According to r²SCANh, CdZn2TeI2Br2 (I-4m2) has a V/N of 35 Å^3/atom.

According to DFT (r2SCAN), Mn3Ta2O8 (I41/a) has a V/N of 12 Å^3/atom. In the lab, Mn3Ta2O8 (I41/a) shows a volume of 11.81 Å³/atom (100 K, diffraction).

According to r²SCAN+D3, CaNd2Te8Se2 (P-4m2) has a V/N of 30 Å^3/atom.

At the PBE0 level, Cs2RbTaO4 (R-3) shows a V/N of 26 Å^3/atom.

According to r²SCAN+U, F6 Mg1 Mn1 Ni1 (Pmn21, No. 31) has a V/N of 12 Å^3/atom.

At the DFT (r2SCAN) level, Al4 Mn4 Si3 (I4/mmm, No. 139) shows a V/N of 12 Å^3/atom.

At the rev-vdW-DF2 level, Ba1 In2 Te2 (R-3m, No. 166) shows a V/N of 37 Å^3/atom.

At the DFT (r2SCAN) level, Mo2Tc5Ge2 (I4/mmm) shows a V/N of 14 Å^3/atom.

According to r²SCAN+rVV10, B3 F13 O2 (C2, No. 5) has a V/N of 13 Å^3/atom.

According to DFT (r2SCAN), KAl11O17 (P63/mmc) has a V/N of 11 Å^3/atom.

At the DFT (r2SCAN) level, Al1 B1 Cr1 (Cmcm, No. 63) shows a V/N of 10 Å^3/atom.

At the r²SCAN+rVV10 level, ordered Ge0.25Si0.75 (P-4m2, No. 115) shows a V/N of 21 Å^3/atom.

According to r²SCAN+U, PdF2-type NiF2 (Pa-3) has a V/N of 10 Å^3/atom. As measured, NiF2 (P42/mnm) has a volume of 11.12 Å³/atom (diffraction).

According to DFT (r2SCAN), Mn1 Ta3 (P4/mmm, No. 123) has a V/N of 16 Å^3/atom.

According to DFT (r2SCAN), K5 Li2 Te2 (P4/nmm, No. 129) has a V/N of 45 Å^3/atom.

According to hybrid DFT (HSE06), Al4 Ge1 Li4 Na12 Te12 (I23, No. 197) has a V/N of 29 Å^3/atom.